Simulation summary

When the (110) surface of Heusler Pd2ZrAl (Fm-3m) is calculated with DFT (r2SCAN), the surface energy is 1.5 J m-2.
We ran hybrid DFT (HSE06) on Ag3VO4 (C2/c) and found that its calculated smallest direct gap is 2.63 eV, its density is 5.91 g cm⁻³ and its E_hull (compound itself excluded from the hull) is -37 meV atom⁻¹.
We ran hybrid DFT (HSE06) on ordered BeSn0.5Si0.5As2 (C2) and found that its calculated smallest direct gap is 1.65 eV and its calculated band gap in the presence of spin-orbit coupling is 1.45 eV.
We ran HSEsol on Mg11Hg4GeTe16 (C222) and found that its formation enthalpy is -0.7 eV/atom.
We ran r²SCAN+D4 on Sc3Ta2S10 (C2/m) and found that its volume per atom is 21 Å^3/atom.
We ran DFT (r2SCAN) on the (0 1 0) LiTa4B5 surface (Cmcm) and found that its E_vac − EF is 4.0 eV.
When Ca2MgWO6 (P21/c) is calculated with DFT (r2SCAN), the volume per atom is 12 Å^3/atom. As measured, it has a volume of 11.60 Å³/atom (293 K, diffraction).
We ran hybrid DFT (HSE06) on CsSeS3 (P1) and found that its calculated E_gap is 2.1 eV.